Q: What does HSE06 give for Cu1 Se7 Si1 Y3 (space group P63, No. 173)?
A: The calculated max. energy gap near EF is 2.437 eV and the calculated energy gap between occupied and unoccupied states is 2.437 eV.

Task: estimate the MN12-SX result for an Au atom occupying a Ga lattice site in NaCl-type GaN (site fraction 1/16).
Answer: calculated max. energy gap near EF 1.228 eV and calculated energy gap between occupied and unoccupied states 1.228 eV
When undoped GaN (hexagonal, P63mc) is measured, the band gap is 3.45 eV.

Q: What does HSE06 give for a neutral O vacancy defect (site 4 of 10) in B4 Cu1 Li6 O10 (space group P1, No. 1) (cell size N_atoms = 42) (remark: doubtful)?
A: The calculated max. energy gap near EF is 2.167 eV.

Q: What does HSE06 give for a Sb atom occupying a Si lattice site (site 4 of 4) in O2 Si1 (space group C2, No. 5) (12.5% Sb-doped)?
A: The calculated max. energy gap near EF is 3.261 eV, the calculated energy gap between occupied and unoccupied states is 2.084 eV, the M_tot per cell is 1 Bohr magnetons and the largest local magnetic moment (spin contribution) is 0.382 Bohr magnetons.
As measured, O2 Si1 (P3221) has an optical gap of 8.5 eV (the onset of absorption, not the exciton's peak, at 80 K, by optical absorption, on a single crystal).

Q: What does HSE06 give for a Mg atom occupying a Si lattice site in Cu1 O3 Si1 (space group Pmma, No. 51) (25% Mg-doped) (remark: not the ground state)?
A: The calculated max. energy gap near EF is 1.622 eV, the calculated energy gap between occupied and unoccupied states is 0.461 eV, the M_tot per cell is 2 Bohr magnetons and the largest local magnetic moment (spin contribution) is 0.538 Bohr magnetons.
Experimentally, undoped Cu1 O3 Si1 (dehydrated dioptase, R-3) has a band gap of 3.52 eV (powder, 300 K, UV-VIS reflectance).

Task: estimate the PBEsol result for Ta substituting for Zn in ilmenite-type ZnGeO3 (space group R-3) (1 in 8).
Answer: calculated max. energy gap near EF 1.414 eV and calculated energy gap between occupied and unoccupied states 0.000 eV

Q: What does HSE06 give for a W atom occupying a Ti lattice site in baddeleyite-type TiO2 (space group P21/c, No. 14) (site fraction 1/8)?
A: The calculated max. energy gap near EF is 2.539 eV, the calculated energy gap between occupied and unoccupied states is 1.004 eV, the M_tot per cell is 2 Bohr magnetons and the largest local magnetic moment (spin contribution) is 0.932 Bohr magnetons.
Experiment gives undoped TiO2 (I41/amd) a band gap of 3.4 eV.

Q: What does PBE0 give for ordered Ga0.875Al0.125As (space group Cm, No. 8)?
A: The calculated max. energy gap near EF is 2.057 eV and the calculated energy gap between occupied and unoccupied states is 2.057 eV.

Q: What does HSE06 give for Pb7 S1 Se2 Te4 (space group P1, No. 1)?
A: The calculated max. energy gap near EF is 0.753 eV and the calculated energy gap between occupied and unoccupied states is 0.753 eV.

Q: What does HSE06 give for neutral antisite As on the In sublattice (site 5 of 5) in As2 Ga1 In5 P4 (space group P3m1, No. 156) (cell size N_atoms = 36)?
A: The calculated max. energy gap near EF is 0.355 eV, the calculated energy gap between occupied and unoccupied states is 0.355 eV, the M_tot per cell is 0.000 Bohr magnetons and the largest local magnetic moment (spin contribution) is 0.000 Bohr magnetons.

Q: What does HSE03 give for Cs2 Li1 Mn1 O4 (space group Cmc21, No. 36)?
A: The calculated max. energy gap near EF is 3.410 eV, the calculated energy gap between occupied and unoccupied states is 3.410 eV and the largest local magnetic moment (spin contribution) is 1.629 Bohr magnetons.

Task: estimate the evGW0@PBEsol result for a Si atom occupying a Ge lattice site in thortveitite-type In2Ge2O7 (16.7% Si-doped).
Answer: calculated max. energy gap near EF 4.296 eV and calculated energy gap between occupied and unoccupied states 4.296 eV
Experimentally, undoped In2Ge2O7 (C2/m) has a band gap of 4.43 eV.

Q: What does DD-RSH-CAM give for InAlSb2 (space group P-4m2)?
A: The calculated max. energy gap near EF is 0.900 eV and the calculated energy gap between occupied and unoccupied states is 0.900 eV.

Task: estimate the HSE06+D3(BJ) result for a neutral S-on-Pt antisite (site 4 of 5) in Pt5S4Se5Te (space group P3m1) (45-atom cell).
Answer: calculated max. energy gap near EF 0.285 eV and calculated energy gap between occupied and unoccupied states 0.285 eV

Q: What does AM05 give for an Ir atom occupying a Be lattice site in Be1 Te1 (space group F-43m, No. 216) (site fraction 1/27) (remark: doubtful: the moment doesn't fit the electron count, so bands are partly filled on this k-mesh)?
A: The calculated max. energy gap near EF is 0.904 eV and the calculated energy gap between occupied and unoccupied states is 0.000 eV.
In the lab, undoped Be1 Te1 (zinc blende, F-43m) shows a band gap of 2.8 eV (300 K, indirect, optical reflection).

Task: estimate the LDA result for Au1 In1 Zr1 (space group F-43m, No. 216).
Answer: calculated max. energy gap near EF 0.474 eV and calculated energy gap between occupied and unoccupied states 0.474 eV

Q: What does r²SCAN give for Cu2 Ge1 O4 (space group C2/c, No. 15)?
A: The calculated max. energy gap near EF is 0.928 eV and the calculated energy gap between occupied and unoccupied states is 0.928 eV.

Task: estimate the r²SCAN result for a Pt atom occupying a Rh lattice site in a sheet of Al1 Cl6 Rh1 (site fraction 1/4).
Answer: calculated max. energy gap near EF 1.131 eV and calculated energy gap between occupied and unoccupied states 1.131 eV

Task: estimate the B3LYP result for neutral antisite Te on the Cd sublattice (site 2 of 6) in Cd6 S2 Se1 Te3 (space group P3m1, No. 156) (cell size N_atoms = 36).
Answer: calculated max. energy gap near EF 1.321 eV and calculated energy gap between occupied and unoccupied states 1.321 eV

Task: estimate the CAM-B3LYP result for a neutral Al vacancy (site 2 of 2) in Y4Al2O9 (space group P21/c) (60-atom cell) (remark: doubtful).
Answer: calculated max. energy gap near EF 5.431 eV

Task: estimate the DD-PBE0 result for a neutral Rb vacancy defect in Br6 Na1 Rb2 Rh1 (space group P-3m1, No. 164) (cell size N_atoms = 30) (remark: doubtful: the k-mesh, or the interpolation on it, may be too coarse).
Answer: calculated max. energy gap near EF 1.690 eV and calculated energy gap between occupied and unoccupied states 1.690 eV

Task: estimate the LDA result for Be1 Cu2 Se4 Si1 (space group I-42m, No. 121).
Answer: calculated max. energy gap near EF 0.629 eV and calculated energy gap between occupied and unoccupied states 0.629 eV

Task: estimate the r2SCAN+D3(BJ)-ATM result for Ga1 S1 (space group R-3m, No. 166).
Answer: calculated max. energy gap near EF 2.031 eV and calculated energy gap between occupied and unoccupied states 2.031 eV
Experimentally, Ga1 S1 (3-layer polytype, R-3m) has a band gap of 2.55 eV (film, room-temperature photoluminescence).

Task: estimate the LDA result for stannite Cu2CdSnSe4 (space group I-42m).
Answer: calculated max. energy gap near EF 0.388 eV and calculated energy gap between occupied and unoccupied states 0.000 eV
When it is measured, the band gap is 0.96 eV.

Task: estimate the SCAN0 result for Ba1 Hg1 Sn1 Sr1 (space group F-43m, No. 216).
Answer: calculated max. energy gap near EF 1.109 eV and calculated energy gap between occupied and unoccupied states 1.109 eV

Q: What does SOGGA give for a Sn atom occupying an Al lattice site in Al1 Cu1 Te4 Zn2 (space group I-42m, No. 121) (site fraction 1/5)?
A: The calculated max. energy gap near EF is 0.477 eV and the calculated energy gap between occupied and unoccupied states is 0.000 eV.

Task: estimate the r2SCAN+rVV10 result for In substituting for V in Cs2VBr6 (space group Fm-3m) (1 in 4).
Answer: calculated max. energy gap near EF 0.521 eV and calculated energy gap between occupied and unoccupied states 0.000 eV

Task: estimate the vdW-DF2 result for a neutral Br interstitial in SrClBr (space group P4/nmm) (24-atom cell).
Answer: calculated max. energy gap near EF 4.124 eV and calculated energy gap between occupied and unoccupied states 0.000 eV

Task: estimate the r²SCAN result for Ag3 P1 Te4 (space group Pmn21, No. 31).
Answer: calculated max. energy gap near EF 0.405 eV and calculated energy gap between occupied and unoccupied states 0.170 eV

Task: estimate the HSE06 result for a Cr atom occupying a Cu lattice site in stannite Cu2CdSiTe4 (site fraction 1/8).
Answer: calculated max. energy gap near EF 0.846 eV, calculated energy gap between occupied and unoccupied states 0.846 eV, M_tot per cell 5 Bohr magnetons and largest local magnetic moment (spin contribution) 4.195 Bohr magnetons

Q: What does HSE06 give for a Si atom occupying a S lattice site (site 2 of 3) in Ag3 P1 S4 (space group Pmn21, No. 31) (site fraction 1/16) (remark: doubtful)?
A: The calculated max. energy gap near EF is 0.632 eV.
In experiments on undoped Ag3 P1 S4 (Pmn21), the optical gap is 2.43 eV (at room temperature, by diffuse reflectance).

Task: estimate the HSE06 result for a Fe atom occupying a Cd lattice site in chalcopyrite CdSnAs2 (space group I-42d, No. 122) (site fraction 1/8).
Answer: calculated max. energy gap near EF 0.282 eV, calculated energy gap between occupied and unoccupied states 0.282 eV, M_tot per cell 4 Bohr magnetons and largest local magnetic moment (spin contribution) 3.561 Bohr magnetons
In the lab, undoped CdSnAs2 (chalcopyrite, I-42d) shows a band gap of 0.26 eV (0 K).